{"compound": "trigonal Ga3In3P4Sb2", "space_group": "P3m1", "method": "DFT (PBEsol)", "density [g/cm³]": 5.005, "mean distance to the nearest neighbour [Å]": 2.504, "lattice constant a [Å]": 4.149, "lattice constant c [Å]": 20.50, "mean distance from the P site to its 4 nearest neighbours [Å]": 2.508}
{"compound": "triclinic H3NaNbO", "space_group": "P-1", "method": "DFT (PBEsol)", "remark": "doubtful: it includes the strain energy of another functional's geometry", "formation energy [eV per atom]": -0.6}
{"compound": "otavite (CCdO3)", "space_group": "R-3c", "system": "(10-10) plane strained biaxially by -2.4%", "method": "PBE+D3", "energy relative to the unstrained cell [meV/atom]": 5.448, "mean in-plane stress, positive in tension [GPa]": -3.089}
{"compound": "WO3", "space_group": "Pm-3m", "system": "+0.75% biaxial strain in the (001) plane", "method": "DFT (PBEsol)", "volume [Å³ per atom]": 14, "expt.": "unstrained WO3 (P21/c): volume = 13.24 Å³/atom (diffraction)"}
{"compound": "hexagonal BN", "method": "HSE06@PBE", "calculated smallest direct gap [eV]": 4.842, "expt.": "BN (hexagonal layered, P63/mmc): smallest direct gap = 6.36 eV (film, 300 K, photocurrent excitation spectroscopy)"}
{"compound": "orthorhombic PdSe2", "space_group": "Pbca", "method": "DFT (PBEsol)", "remark": "doubtful: it includes the strain energy of another functional's geometry", "energy relative to the pyrite structure [meV/atom]": -0.150}
{"compound": "trigonal Mo2SSe3", "space_group": "P3m1", "system": "(0001) plane strained biaxially by +1%", "method": "GFN1-xTB (tight binding)", "remark": "doubtful: it relaxed to a cell whose proportions differ from the given one's by over 8%", "volume [Å³ per atom]": 20}
{"compound": "spinel Mg2O4Si", "system": "(001) plane strained biaxially by -1%", "method": "rigid-ion Morse (force field)", "energy relative to the unstrained cell [meV/atom]": 2.001, "mean in-plane stress, positive in tension [GPa]": -3.380}
{"compound": "thortveitite-type As2Mg2O7", "space_group": "C2/m", "method": "DFT (PBEsol)", "remark": "doubtful", "lowest optical phonon at the zone centre (negative if imaginary) [cm⁻¹]": -95.81}
{"compound": "hexagonal OSr", "space_group": "P63/mmc", "system": "relaxed from P63/mmc", "method": "MACE-MPA-0 (machine-learned potential)", "formation energy [eV per atom]": -2.8, "expt.": "OSr (Fm-3m): formation enthalpy = -592 kJ/mol (298 K, Kubaschewski thermochemical tables)"}
{"compound": "PtPdSi2", "space_group": "Pmn21", "system": "-3% uniaxial strain along [100]", "method": "DFT (LDA)", "lattice constant a [Å]": 3.421, "lattice constant b [Å]": 5.597, "lattice constant c [Å]": 6.031, "density [g/cm³]": 10.29, "mean distance to the nearest neighbour [Å]": 2.422, "shortest distance from Pd to its first shell of neighbours [Å]": 2.417}
{"compound": "orthorhombic Nb3Sb4Ta", "space_group": "Pmm2", "method": "MACE-MPA-0+D3(BJ) (machine-learned potential)", "shear modulus (Hill average) [GPa]": 74.57, "Young's modulus (Hill average) [GPa]": 194.9, "Poisson's ratio (Hill average)": 0.307, "longitudinal speed of sound in a polycrystal [km/s]": 5.327, "transverse speed of sound in a polycrystal [km/s]": 2.812, "elastic Debye temperature [K]": 340.1}